Computed values

1. HfS4Se2Zr2 [No. 164]: HSE06+D3(BJ) calculated max. energy gap near EF 1.246 eV, calculated energy separation between the highest filled and lowest empty states 1.246 eV
2. F6MnTi [No. 148], neutral Ti vacancy, simulation box of 32 atoms: r2SCAN+rVV10 calculated max. energy gap near EF 1.853 eV, calculated energy separation between the highest filled and lowest empty states 0.000 eV
3. YScN2 [Cmmm]: hybrid DFT (HSE06) calculated max. energy gap near EF 1.001 eV, calculated energy separation between the highest filled and lowest empty states 1.001 eV
4. Ba3Y2MoO9 [P-3m1], neutral Ba vacancy (site 1 of 2), 30-atom cell: r2SCAN+rVV10 calculated max. energy gap near EF 1.689 eV, calculated energy separation between the highest filled and lowest empty states 0.000 eV
5. BeCdGe2P4 [No. 82]: N12-SX calculated max. energy gap near EF 1.907 eV, calculated energy separation between the highest filled and lowest empty states 1.907 eV
6. BaTiO3 [C2221], Ca substituting for Ba (site 1 of 2), 1 in 6: Hartree-Fock calculated max. energy gap near EF 12.59 eV, calculated energy separation between the highest filled and lowest empty states 12.59 eV [experimental value: undoped BaTiO3 (tetragonal, P4mm): band gap 3.3 eV]
7. CN [No. 58], Al incorporated on the N sublattice, 1 of 16 replaced: M06-SX calculated max. energy gap near EF 4.397 eV, calculated energy separation between the highest filled and lowest empty states 4.397 eV
8. KLaO6Ti2 [No. 12]: hybrid DFT (HSE06) calculated max. energy gap near EF 5.201 eV, calculated energy separation between the highest filled and lowest empty states 5.201 eV
9. GeKS4Y [No. 4], Te incorporated on the S sublattice (site 3 of 4), 1 of 16 replaced: HISS calculated max. energy gap near EF 3.526 eV, calculated energy separation between the highest filled and lowest empty states 3.526 eV [experimental value: undoped GeKS4Y (P21): band gap 3.15 eV]
10. Zn16CS15 [P3m1]: r2SCAN+rVV10 (remark: doubtful: the moment doesn't fit the electron count, so bands are partly filled on this k-mesh) calculated max. energy gap near EF 2.006 eV, calculated energy separation between the highest filled and lowest empty states 0.000 eV
11. SSeZn2 [No. 25]: PBE0-1/3 calculated max. energy gap near EF 3.992 eV, calculated energy separation between the highest filled and lowest empty states 3.992 eV
12. Au3NbTe4 [No. 215], Se incorporated on the Te sublattice, 1 of 16 replaced: hybrid DFT (HSE06) calculated max. energy gap near EF 1.567 eV, calculated energy separation between the highest filled and lowest empty states 1.567 eV
13. SnTe4Ti [No. 82]: r2SCAN50 calculated max. energy gap near EF 2.716 eV, calculated energy separation between the highest filled and lowest empty states 2.716 eV
14. AsLiO4Rb2 [No. 36], N incorporated on the O sublattice (site 3 of 3), 1 of 24 replaced: r2SCAN+rVV10 (remark: doubtful: the cell isn't fully relaxed) calculated max. energy gap near EF 2.244 eV, calculated energy separation between the highest filled and lowest empty states 1.576 eV
15. NiSe2O5 [C2/c], neutral O vacancy (site 1 of 3), 32-atom cell: DFT (LDA) calculated max. energy gap near EF 0.688 eV, calculated energy separation between the highest filled and lowest empty states 0.688 eV
16. O2Se [No. 26], Pb incorporated on the Se sublattice (site 2 of 2), with 12.5% lead: DFT (LDA) calculated max. energy gap near EF 1.462 eV, calculated energy separation between the highest filled and lowest empty states 1.462 eV
17. W2Mo3S9Se, N substituting for S (site 8 of 9) in a sheet, 11.1% N: r2SCAN+D3(BJ)-ATM calculated max. energy gap near EF 0.352 eV, calculated energy separation between the highest filled and lowest empty states 0.000 eV
18. AgInS4Zn2 [No. 121], Cu incorporated on the Zn sublattice, 1 of 10 replaced: DFT-PBEsol calculated max. energy gap near EF 0.881 eV, calculated energy separation between the highest filled and lowest empty states 0.000 eV [experimental value: undoped Ag0.5In0.5ZnS2 (alloy): optical gap 1.95 eV (solid solution of ZnS and AgInS2)]
19. Bi2Al4O9 [Pbam], S substituting for O (site 2 of 4), 1 in 18: optB88-vdW calculated max. energy gap near EF 2.517 eV, calculated energy separation between the highest filled and lowest empty states 2.517 eV
20. CdCu2GeS3Te [No. 8]: DD-RSH-CAM calculated max. energy gap near EF 1.445 eV, calculated energy separation between the highest filled and lowest empty states 1.445 eV
21. Sr-åkermanite (MgO7Si2Sr2) [No. 113], Ca incorporated on the Mg sublattice, 1 of 4 replaced: hybrid DFT (HSE06) calculated max. energy gap near EF 6.178 eV, calculated energy separation between the highest filled and lowest empty states 6.178 eV [experimental value: undoped MgO7Si2Sr2 (P-421m): optical gap 7.0 eV (roughly, between 10 K and room temperature, from the excitation spectra of Eu²⁺)]
22. Y2Sc3AlN6 [C2], neutral Al vacancy, 48-atom cell: DFT (LDA) (remark: doubtful: the moment doesn't fit the electron count, so bands are partly filled on this k-mesh) calculated max. energy gap near EF 0.577 eV, calculated energy separation between the highest filled and lowest empty states 0.000 eV
23. Se4SnZn2 [No. 111]: HISS calculated max. energy gap near EF 1.694 eV, calculated energy separation between the highest filled and lowest empty states 1.694 eV
24. Ba3Sc4O9 [R-3m], Rb substituting for Ba (9-fold site), 16.7% Rb: hybrid DFT (HSE06) (remark: doubtful: the cell isn't fully relaxed) calculated max. energy gap near EF 4.584 eV, calculated energy separation between the highest filled and lowest empty states 0.000 eV, net μ_spin per cell 0.500 Bohr magnetons, largest local magnetic moment (spin contribution) 0.204 Bohr magnetons
25. AlGaHgS3Se [No. 1]: hybrid DFT (HSE06) calculated max. energy gap near EF 2.580 eV, calculated energy separation between the highest filled and lowest empty states 2.580 eV
26. MgZn3Si2O8 [Imm2], neutral O vacancy (next to 1 Mg, 2 Si and 1 Zn), 28-atom cell: hybrid DFT (HSE06) calculated max. energy gap near EF 2.894 eV, calculated energy separation between the highest filled and lowest empty states 2.894 eV
27. Al2GaInN4 [No. 112], neutral Ga vacancy, simulation box of 32 atoms: hybrid DFT (HSE06) (remark: doubtful: the moment doesn't fit the electron count, so bands are partly filled on this k-mesh) calculated max. energy gap near EF 1.567 eV, calculated energy separation between the highest filled and lowest empty states 0.000 eV, net μ_spin per cell 0.500 Bohr magnetons, largest local magnetic moment (spin contribution) 0.089 Bohr magnetons
28. H3NO6Sr2 [No. 189], Ba incorporated on the Sr sublattice, 1 of 4 replaced: DFT (r2SCAN) calculated max. energy gap near EF 3.266 eV, calculated energy separation between the highest filled and lowest empty states 3.266 eV
29. Cd2O6SiSn [No. 146]: r2SCAN+D3(BJ) calculated max. energy gap near EF 2.382 eV, calculated energy separation between the highest filled and lowest empty states 2.382 eV
30. 1T-S2Ti [No. 164], Fe incorporated on the Ti sublattice, 1 of 9 replaced: hybrid DFT (HSE06) (remark: doubtful: the moment doesn't fit the electron count, so bands are partly filled on this k-mesh) calculated max. energy gap near EF 0.591 eV, calculated energy separation between the highest filled and lowest empty states 0.000 eV, net μ_spin per cell 0.999 Bohr magnetons, largest local magnetic moment (spin contribution) 1.405 Bohr magnetons [experimental value: undoped S2Ti (CdI2 type, P-3m1): band gap 0.3 eV (single crystal)]
31. GeO6Pd2, neutral O vacancy (next to 1 Ge and 2 Pd) in a sheet, simulation box of 27 atoms: hybrid DFT (HSE06) calculated max. energy gap near EF 1.696 eV, calculated energy separation between the highest filled and lowest empty states 1.696 eV
32. Ge7N16Si5 [No. 1], neutral N vacancy (site 14 of 16), simulation box of 28 atoms: DFT (LDA) (remark: doubtful) calculated max. energy gap near EF 0.813 eV